Calculated properties

Task: estimate the DFT (PBE) result for trigonal Ga3NAs2 (P3m1).
Answer: density of states N(E) averaged over approximately EF ± 0.4 eV 0.089 states/eV per atom

Q: What does PBEsol+D3 give for rutile SnO2 (P4_2/mnm)?
A: The calculated direct gap Eg,dir is 0.658 eV.
Experimentally, SnO2 (P42/mnm) has a band gap of 3.6 eV (300 K, optical).

Task: estimate the r2SCAN+rVV10 result for the (110) facet of tetragonal ZrTiCN (P4/mmm) (9.0 Å film) (remark: doubtful: it includes the strain energy of another functional's geometry).
Answer: surface energy γ 1.6 J/m²

Task: estimate the PET-OMat-S (machine-learned potential) result for monoclinic SnPbRbCsCl6 (P2/m).
Answer: bulk elastic modulus 21 GPa

Q: What does DFT (PBEsol) give for L12 PbPd3 (remark: doubtful)?
A: The density of states N(E) averaged over approximately EF ± 0.4 eV is 0.247 states/eV per atom.

Task: estimate the PET-OMat-S (machine-learned potential) result for a neutral Ba vacancy (V_Ba) in tetragonal Ni2BaP4 (I4/mmm) (28-atom cell, from the pure elements).
Answer: energy of formation 3.7 eV

Task: estimate the DFT (PBE) result for rhombohedral Ca4Si6BC (R3).
Answer: atomic volume 18 Å³ per atom

Task: estimate the DFT (r2SCAN) result for a neutral Cu vacancy (V_Cu) (site 1 of 2) in monoclinic ordered CuIn0.25Ga0.75O2 (P2/m) (32-atom cell).
Answer: max. atomic spin moment ms 0.153 μ_B

Task: estimate the PBEsol+D3 result for triclinic LaB2O4Cl (P-1).
Answer: E_f -3.0 eV/atom

Q: What does PBE+D3(BJ) give for a neutral Ni vacancy (V_Ni) in rhombohedral NiBrI (R3m) (24-atom cell, from the pure elements)?
A: The energy of formation is 0.8 eV.

Task: estimate the DFT (r2SCAN) result for a sheet of 1T-SnSe2 (P-3m1) (3 layers).
Answer: conduction band minimum below the vacuum level 5.3 eV
Experimentally, SnSe2 (P-3m1) has an electron affinity of 5.18 eV (n-type).

Q: What does RPBE give for a neutral Na vacancy (V_Na) (site 2 of 2) in cubic Na5C3N6 (Im-3m) (28-atom cell, from the pure elements) (remark: doubtful: it includes the strain energy of another functional's geometry)?
A: The energy of formation is 3.1 eV.

Task: estimate the DFT (PBEsol) result for triclinic VTiNbTaSe8 (P-1).
Answer: density of states N(E) averaged over approximately EF ± 0.4 eV 0.579 states/eV per atom, spin polarization ratio near the Fermi energy 27.38 %, max. atomic spin moment ms 1.325 μ_B and E_mix (ref. Nb2TiVSe8 and Ta2TiVSe8, both C2/m) -0.085 meV/atom

Q: What does DFT (PBE) give for the (010) facet of orthorhombic PdPtGe2 (Pmc2_1) (6.3 Å film)?
A: The density of states N(E) averaged over approximately EF ± 0.2 eV is 0.519 states/eV per atom.

Q: What does DFT (LDA) give for the (010) facet of monoclinic ordered GeS0.5Te0.5 (Cm) (6.0 Å film)?
A: The conduction band minimum below the vacuum level is 4.4 eV.

Task: estimate the PET-MAD-S 1.6 (machine-learned potential) result for orthorhombic Al4CuPt (Cmme).
Answer: E_f -0.4 eV/atom